DFT results

crystal  space group  system  functional  remark  result  experimental value
AlAs  -  (110) thin film, t ≈ 10 Å, outermost As atoms replaced with P  BLYP+D3(BJ)  -  E_vac − E_CBM 4.00 eV  -
AlGaIn₂O₆  R3, rhombohedral  V_Al×, 40 atoms per supercell  DFT (PBE)  doubtful  theoretical largest energy gap near the Fermi level 1.671 eV  -
Hf₂Ta₃  C2/m, monoclinic  (100) facet, 13.8-Å-thick slab  DFT-LDA  -  mean nearest-neighbour (NN) spacing 2.752 angstrom; slab thickness between the outermost nuclei 12.03 angstrom; shortest interatomic distance 2.681 angstrom  -
CrMn2O6  Cmce  -  PBE+D3(BJ)  -  total magnetic moment per atom 0.89 μ_B/atom  -
Cr₂O₄Zn  I4₁/amd, tetragonal  H_O, 1 out of 16  DFT (PBEsol)  doubtful: it includes the strain energy of another functional's geometry  energy of substitution 4.63 eV  -
NiPt₄Y  Cmmm, orthorhombic  -  DFT (PBEsol)  -  heat of formation -0.65 eV atom⁻¹  -
BiCl₄Li  C2/m, monoclinic  -  DFT-LDA  -  V/N 23.9 A^3/atom  -
Li₂NbO₆Ta  R3, rhombohedral  Oᵢ×, 40-atom host supercell, chemical potentials taken from the elemental phases  SevenNet-l3i5 (machine-learned potential)  -  ΔE_f 1.92 eV  -
BN  P6̄m2, hexagonal  two-dimensional (2D) nanosheet, N = 3 layers  rev-vdW-DF2  -  cleavage energy 0.38 J m⁻²  -
AlLiS₂  P3m1, trigonal  S_Li×, 36 atoms per supercell  WC  doubtful: the moment doesn't fit the electron count, so bands are partly filled on this k-mesh  theoretical largest energy gap near the Fermi level 1.243 eV; theoretical gap between the highest occupied and lowest unoccupied levels 0.000 eV  -
BiSbSe₂Te  P2/m, monoclinic  -  HSE06@PBE  -  theoretical min. direct gap 0.696 eV  BiSbSe2Te (alloy, R-3m): band gap = 0.26 eV (5 K, onset of infrared transmittance)
HfSiC2  R3m  (11-20) surface, 9.9 Å film  RPBE  doubtful: it includes the strain energy of another functional's geometry  specific surface energy 1.13 J m⁻²  -
paraelectric ISSb  Pnma, orthorhombic  -  r2SCAN+D3(BJ)  -  length of lattice vector a 8.641 angstrom; lattice constant b 4.081 angstrom; unit cell dimension c 10.25 angstrom  a = 8.533, b = 4.104, c = 10.142 Å (powder, 300 K, synchrotron XRD, on the paper's own axes)
IrO₈RuV₂  P2/m, monoclinic  -  BLYP  doubtful: it includes the strain energy of another functional's geometry  heat of formation -1.73 eV atom⁻¹  -
Na₃Pb₂  Cmmm, orthorhombic  -  DFT-LDA  -  Voigt–Reuss–Hill shear modulus 8.27 GPa; Hill-averaged Young's modulus 21.72 GPa  -
alpha-Ga2O3  R-3c  neutral O vacancy, 40-atom cell, Ga-rich  DFT (PBE)  -  ΔE_f 1.49 eV  -